First-principles data

| Crystal | Symmetry | System | Method | CBM depth below vacuum [eV] | experiment |
|---|---|---|---|---|---|
| Cs2GeF6(110) surface | Fm-3m, #225 | 9.7 Å thin film | PBE | 2.23 | - |
| Na4SSe | P4/mmm | (101) surface, 15.3 Å film | HSE06@PBE | 1.56 | - |
| CdHgSeTe(11-20) surface | R3m, #160 | 6.7 Å thin film | PBEsol | 4.34 | - |
| Al2GaP2As(11-20) surface | P3m1, #156 | 5.9 Å thin film | SCAN | 5.11 | - |
| Ga3AlN4(010) surface | Cm, #8 | 8.0 Å thin film | WC | 3.88 | - |
| SnSi3(11-20) surface | R3m, #160 | 4.0 Å film with H-terminated surfaces | RPBE | 2.82 | - |
| 4H-SnS2 | P63mc, #186 | 2D slab, 1L nanosheet | HSE06@PBE | 4.94 | SnS2 (P-3m1): electron affinity 4.16 eV (single crystal, 300 K, slight surface contamination, possible band bending, XPS and IPES) |
| zinc-blende GaSb(110) surface | - | 4.4 Å thin film | PBE | 3.90 | electron affinity 4.06 eV (single crystal, (110) face, photoelectric threshold minus gap) |
| rutile GeO2(100) surface | P42/mnm, #136 | 8.9 Å thin film | HSE03 | 5.86 | - |
| In2SeS | R3m, #160 | 2D slab, number of layers: 2 | rev-vdW-DF2 | 4.76 | - |
| KSbO2(001) surface | C2/c, #15 | 4.6 Å thin film | PBE+D3(BJ) | 2.21 | - |
| In3PAs2(11-20) surface | P3m1, #156 | 6.4 Å thin film | PBEsol | 4.59 | - |
| 2H-AlP(11-20) surface | - | 5.8 Å thin film | PBEsol | 4.56 | - |
| Ba2SnPbO6 | - | (100) thin film, ~9 Å thick, outermost O replaced by S | HSEsol | 6.28 | - |
| cubic GaN(110) surface | - | 8.0 Å thin film | PBE0@PBE | 3.55 | GaN (P63mc): electron affinity 4.1 eV (n-type) |
| alpha-GeSe | - | 2D slab, number of layers: 2 | LDA | 3.71 | GeSe (Pnma): electron affinity 4.27 eV (ionisation energy less the band gap) |